Simulation summary

Calculations on Si7C6Ge (R3m) (at 2 GPa) with r²SCAN+rVV10 yield a cell parameter a of 3.042 Å, a unit-cell parameter c of 61.15 Å, a crystallographic density D$_x$ of 3.469 g/cm^3, an average nearest-neighbour interatomic distance of 1.912 Å, a shortest bond length from Ge to its first coordination sphere of 2.477 Å and a d$_{max}$ from Ge to its first coordination shell of 2.477 Å.
With DFT (PBE), we obtain for HfZrTi$_2$O$_8$ (Pm) (+2% biaxial strain in the (001) plane) a cell parameter a of 4.841 Å, a lattice parameter b of 3.192 Å, a unit-cell parameter c of 9.293 Å, a crystallographic density D$_x$ of 5.705 g/cm^3, an average nearest-neighbour interatomic distance of 2.002 Å and a shortest bond length from O to its first coordination sphere of 1.909 Å.
With DFT (PBEsol), we obtain for LiNbO$_2$S (Cc) (+1.5% biaxial strain in the (001) plane) a cell parameter a of 9.667 Å, a lattice parameter b of 5.734 Å, a unit-cell parameter c of 6.096 Å, a crystallographic density D$_x$ of 4.059 g/cm^3, an average nearest-neighbour interatomic distance of 2.013 Å and a shortest bond length from Nb to its first coordination sphere of 1.845 Å.
Calculations on SnPbGe$_2$ (Pmm2) (-1.6% uniaxial strain along [001]) with DFT (PBE) yield a cell parameter a of 4.391 Å, a lattice parameter b of 4.495 Å, a unit-cell parameter c of 6.359 Å, a crystallographic density D$_x$ of 6.234 g/cm^3, an average nearest-neighbour interatomic distance of 2.658 Å and a shortest bond length from Sn to its first coordination sphere of 2.705 Å.
Calculations on SnGe5Si10 (P1) (-2.4% uniaxial strain along [010]) with DFT (PBEsol) yield a cell parameter a of 6.873 Å, a lattice parameter b of 7.698 Å, a unit-cell parameter c of 7.878 Å, a crystallographic density D$_x$ of 3.699 g/cm^3, an average nearest-neighbour interatomic distance of 2.366 Å and a shortest bond length from Sn to its first coordination sphere of 2.507 Å.
Calculations on CoNi$_4$Si$_{10}$ (R$\bar{3}$m) (+2.4% biaxial strain in the (0001) plane) with DFT-LDA yield a cell parameter a of 3.863 Å, a unit-cell parameter c of 45.56 Å, a crystallographic density D$_x$ of 4.862 g/cm^3, an average nearest-neighbour interatomic distance of 2.299 Å, a shortest bond length from Ni to its first coordination sphere of 2.294 Å and a d$_{max}$ from Ni to its first coordination shell of 2.366 Å.
With DFT (PBE), we obtain for Pr2TiAlO6 (R-3) (-0.5% uniaxial strain along [0001]) a cell parameter a of 5.487 Å, a unit-cell parameter c of 13.21 Å, a crystallographic density D$_x$ of 6.548 g/cm^3, an average nearest-neighbour interatomic distance of 2.029 Å, a shortest bond length from Pr to its first coordination sphere of 2.474 Å and a d$_{max}$ from Pr to its first coordination shell of 2.474 Å.
With r2SCAN meta-GGA, we obtain for NiAl$_5$ (C2/m) a cell parameter a of 4.703 Å, a lattice parameter b of 8.291 Å, a unit-cell parameter c of 4.731 Å, a crystallographic density D$_x$ of 3.703 g/cm^3, an average nearest-neighbour interatomic distance of 2.695 Å and a lattice parameter β (conventional cell) of 109.7 °.
With DFT (PBEsol), we obtain for TiSiC$_2$ (P3m1) (-2.4% uniaxial strain along [11-20]) a cell parameter a of 3.183 Å, a unit-cell parameter c of 15.93 Å, a crystallographic density D$_x$ of 3.618 g/cm^3, an average nearest-neighbour interatomic distance of 1.930 Å, a shortest bond length from Ti to its first coordination sphere of 1.972 Å and a d$_{max}$ from Ti to its first coordination shell of 2.071 Å.
Calculations on Cs$_3$BrI$_2$ (C2/m) with DFT (PBEsol) yield a cell parameter a of 18.80 Å, a lattice parameter b of 6.261 Å, a unit-cell parameter c of 10.86 Å, a crystallographic density D$_x$ of 4.663 g/cm^3, an average nearest-neighbour interatomic distance of 3.773 Å and a lattice parameter β (conventional cell) of 125.2 °.
With DFT (PBE), we obtain for rock-salt ZrC (Fm-3m) a cell parameter a of 4.710 Å, a crystallographic density D$_x$ of 6.564 g/cm^3, an average nearest-neighbour interatomic distance of 2.355 Å and a shortest distance between zirconium and a neighbouring atom of 2.355 Å. In experiments on it, a = 4.696 Å (polycrystal, 97.3% dense, XRD with Si internal standard) and the density is 6.56 g/cm³ (cubic, theoretical).
With DFT (PBE), we obtain for Ti$_5$SnN$_6$ (C2/m) (+1.5% biaxial strain in the (001) plane) a cell parameter a of 16.10 Å, a lattice parameter b of 3.096 Å, a unit-cell parameter c of 5.355 Å, a crystallographic density D$_x$ of 5.864 g/cm^3, an average nearest-neighbour interatomic distance of 2.145 Å and a shortest bond length from Ti to its first coordination sphere of 2.100 Å.
With PBE+D3(BJ), we obtain for AuCuBrI (P3m1) a cell parameter a of 4.088 Å, a unit-cell parameter c of 21.50 Å, a crystallographic density D$_x$ of 7.479 g/cm^3 and an average nearest-neighbour interatomic distance of 2.707 Å.
With DFT (PBEsol), we obtain for Au$_5$Ag$_6$In$_3$ (P3m1) (-1.5% biaxial strain in the (0001) plane) a cell parameter a of 2.946 Å, a unit-cell parameter c of 33.05 Å, a crystallographic density D$_x$ of 13.21 g/cm^3, an average nearest-neighbour interatomic distance of 2.882 Å, a shortest bond length from Ag to its first coordination sphere of 2.845 Å and a d$_{max}$ from Ag to its first coordination shell of 2.988 Å.
Calculations on Fe$_3$CdSn (R3m) (-1.5% biaxial strain in the (0001) plane) with DFT (PBE) yield a cell parameter a of 5.218 Å, a unit-cell parameter c of 20.07 Å, a crystallographic density D$_x$ of 8.396 g/cm^3, an average nearest-neighbour interatomic distance of 2.573 Å, a shortest bond length from Sn to its first coordination sphere of 2.626 Å and a d$_{max}$ from Sn to its first coordination shell of 3.014 Å.
Calculations on CuGaI$_4$ (I$\bar{4}$) (+0.75% biaxial strain in the (001) plane) with DFT (PBEsol) yield a cell parameter a of 6.172 Å, a unit-cell parameter c of 11.27 Å, a crystallographic density D$_x$ of 4.960 g/cm^3, an average nearest-neighbour interatomic distance of 2.573 Å, a shortest bond length from Cu to its first coordination sphere of 2.572 Å and a d$_{max}$ from Cu to its first coordination shell of 2.572 Å. In the lab, unstrained CuGaI4 (I-4) shows a = 6.123, c = 11.497 Å (diffraction).
With DFT (PBEsol), we obtain for Sr$_2$HfZrO$_6$ (P4/mmm) (at 10 GPa) a cell parameter a of 5.712 Å, a unit-cell parameter c of 4.039 Å, a crystallographic density D$_x$ of 6.818 g/cm^3 and an average nearest-neighbour interatomic distance of 2.182 Å.
With r2SCAN meta-GGA, we obtain for Ba$_3$HfSn$_2$O$_9$ (P4/mmm) (-3% biaxial strain in the (001) plane) a cell parameter a of 4.026 Å, a unit-cell parameter c of 12.64 Å, a crystallographic density D$_x$ of 7.876 g/cm^3, an average nearest-neighbour interatomic distance of 2.198 Å, a shortest bond length from Ba to its first coordination sphere of 2.847 Å and a d$_{max}$ from Ba to its first coordination shell of 2.925 Å.
With r²SCAN+D3(BJ), we obtain for t-tellurium (+0.8% biaxial strain in the (0001) plane) a cell parameter a of 4.501 Å, a unit-cell parameter c of 5.910 Å, a crystallographic density D$_x$ of 6.131 g/cm^3, an average nearest-neighbour interatomic distance of 2.846 Å, a shortest bond length from Te to its first coordination sphere of 2.846 Å and a d$_{max}$ from Te to its first coordination shell of 2.846 Å. In the lab, unstrained Te (hexagonal (trigonal symmetry), P3121) shows a density of 6.24 g/cm³ (298 K). In the lab, unstrained Te (trigonal, P3121) shows a = 4.457, c = 5.929 Å (300 K).
Calculations on AsBrZn2 (P3m1, No. 156) with PBE+D3(BJ) yield a cell parameter a of 4.140 Å, a unit-cell parameter c of 20.51 Å, a crystallographic density D$_x$ of 4.673 g/cm^3 and an average nearest-neighbour interatomic distance of 2.436 Å.
With DFT (PBE), we obtain for cadmium metastannate (CdSnO$_3$) (R32) (+3% biaxial strain in the (11-20) plane) a cell parameter a of 5.739 Å, a unit-cell parameter c of 15.07 Å, a crystallographic density D$_x$ of 6.678 g/cm^3, an average nearest-neighbour interatomic distance of 2.143 Å, a shortest bond length from Cd to its first coordination sphere of 2.225 Å and a d$_{max}$ from Cd to its first coordination shell of 2.648 Å. In experiments on unstrained CdSnO3 (perovskite type, Pnma), the density is 7.615 g/cm³ (X-ray cell volume).
Calculations on Nb$_5$Mn$_5$Si$_6$ (P31m) with DFT (PBE) yield a cell parameter a of 7.237 Å, a unit-cell parameter c of 5.063 Å, a crystallographic density D$_x$ of 6.563 g/cm^3 and an average nearest-neighbour interatomic distance of 2.476 Å.
Calculations on MgZnAl$_4$O$_8$ (F$\bar{4}$3m) (-0.75% biaxial strain in the (111) plane) with DFT (PBEsol) yield a cell parameter a of 8.072 Å, a crystallographic density D$_x$ of 4.112 g/cm^3, an average nearest-neighbour interatomic distance of 1.915 Å, a shortest bond length from O to its first coordination sphere of 1.905 Å, a d$_{max}$ from O to its first coordination shell of 1.948 Å and a lattice strain Δd/d$_0$ of the (111) planes of 0.411 %.
Calculations on SrScCu$_{10}$ (P6/mmm) with DFT (PBE) yield a cell parameter a of 5.083 Å, a unit-cell parameter c of 8.202 Å, a crystallographic density D$_x$ of 6.949 g/cm^3, an average nearest-neighbour interatomic distance of 2.574 Å, a shortest bond length from Sr to its first coordination sphere of 2.935 Å and a d$_{max}$ from Sr to its first coordination shell of 3.291 Å.